DFT results

At the PET-OMat-S (machine-learned potential) level, Zn₂GeS₄ [I4̄2m] shows a volume of 22 Å³ per atom. At the r2SCAN meta-GGA level, Cu2ZnSiS4 [Pc] (-0.75% biaxial strain in the (001) plane) shows a volume of 18 Å³ per atom. Experimentally, unstrained Cu2ZnSiS4 (Pmn21) has a volume of 18.26 Å³/atom (296 K, diffraction).